Ta2Si (space group I4/mcm), +2.4% biaxial strain in the (110) plane / HSE06 hybrid DFT / lowest Γ-point phonon frequency excluding acoustic modes (imaginary reported as negative): 93.96 cm⁻¹
orthorhombic Au2GaAlO4 (space group Pmma) / r2SCAN meta-GGA (remark: doubtful) / orientation-averaged phonon thermal conductivity at room temperature: 21.85 W m⁻¹ K⁻¹ / direction-averaged lattice contribution to the thermal conductivity at room temperature with every element isotopically pure: 21.95 W m⁻¹ K⁻¹
orthorhombic SnHf2SiO8 (space group Cmmm), lattice fixed to that of SnGe2SiO8 / mBJ / calculated band gap E_g: 4.28 eV
hexagonal Rh6ZnGaSn4 (space group P6/mmm), lattice fixed to that of Co6ZnGaSn4 / r2SCAN meta-GGA / electronic density of states near the Fermi level (within about 0.4 eV): 0.600 states/eV per atom
rhombohedral BeZn4S4Te (space group R3m), -1.2% [11-20] uniaxial strain / HSE06 hybrid DFT / lowest Γ-point phonon frequency excluding acoustic modes (imaginary reported as negative): 38.12 cm⁻¹
tetragonal ZnFeSb (space group P4/nmm), lattice fixed to that of CuFeSb / PBEsol+DMFT / largest long-lived d-shell local moment in the paramagnetic state: 1.557 μB / largest instantaneous d-shell moment m_inst: 2.163 μB / quasiparticle mass renormalisation: 3.137
W3Cu2Al3 (space group P3m1) / EAM (force field) / elastic constant C11: 149.4 GPa / elastic constant C12: 105.3 GPa / elastic constant C13: 52.14 GPa / elastic constant C33: 162.0 GPa / elastic constant C44: -19.13 GPa
orthorhombic Fr4BiAsP4 (space group Fmm2) / HSE06 hybrid DFT / calculated band gap E_g: 0.92 eV
rhombohedral GeSn9 (space group R3m) / HSE06 hybrid DFT / calculated band gap E_g: 0.00 eV
monoclinic SiGeO4 (space group Cc), -0.8% biaxial strain parallel to (001) / r2SCAN-L / volume: 15.2 Å³ per atom
monoclinic Ga3SnCN3 (space group Pm) / DFT (PBEsol) (remark: doubtful) / static relative permittivity: 12.2
Cd2MgZn3Se6 (space group P1) / MACE-MPA-0 (machine-learned potential) / compression modulus: 48 GPa
cubic LiCuS (space group F-43m) / mBJ / electron effective mass m*: 0.33 m_e
tetragonal Sc2RuIn (space group P4/mmm) / DFT (PBEsol) / volume: 18.8 Å³ per atom; vs lab value: volume 19.23 Å³/atom (293 K, diffraction)
tetragonal Pt3Ni2In (space group P4/mmm) / DFT (PBEsol) / lowest Γ-point phonon frequency excluding acoustic modes (imaginary reported as negative): 65.92 cm⁻¹
hexagonal Zr6AgP2 (space group P-62m) / DFT (PBEsol) / calculated band gap E_g: 0.00 eV
orthorhombic Hf6Sc2In (space group Immm) / r2SCAN meta-GGA / volume: 22.4 Å³ per atom
tetragonal K2TlVSe4 (space group I-42m), at 1.5 GPa / DFT (PBEsol) / volume: 27.4 Å³ per atom
hexagonal Ni2GeSb (space group P-6m2) / HSE06 hybrid DFT / volume: 15.3 Å³ per atom
NaInS2 (space group P3m1) / DFT (PBEsol) / electron effective mass m*: 0.20 m_e
hexagonal NiPd5 (space group P-62m) / r2SCAN meta-GGA (remark: doubtful: two programs disagree under PBEsol) / formation energy: 0.04 eV per atom
monoclinic SnSi4Ge2C (space group Cm) / DFT-LDA / volume: 18.6 Å³ per atom
tetragonal Ti5Ir4Al (space group P4/mmm) / DFT (PBEsol) / electronic density of states near the Fermi level (within about 0.2 eV): 1.048 states/eV per atom
tetragonal SrAu2GaSn (space group I-4m2) / HSE06 hybrid DFT (remark: without LO-TO splitting) / highest phonon wavenumber at q = 0 (without LO–TO splitting): 151 cm⁻¹